NbMo8 (No. 139) was studied in PET-OMat-S (machine-learned potential), where its volume per atom equals 16.0 Å^3/atom.
Within hybrid DFT (HSE06), Ba2LiO2F (R-3m) is found to have a calculated minimum direct energy gap of 4.936 eV.
In the lab, unstrained CuInTe2 (I-42d) shows a volume of 29.33 Å³/atom (diffraction). CuInTe2 (Pmn21) (-1.5% biaxial strain in the (001) plane) was studied in PET-OMAD-S (machine-learned potential), where its volume per atom equals 29.5 Å^3/atom.
Within PET-OMat-S (machine-learned potential), Fe2NiZnC (P4/mmm) (on the lattice of Fe2NiZnN) is found to have a bulk modulus B of 164 GPa.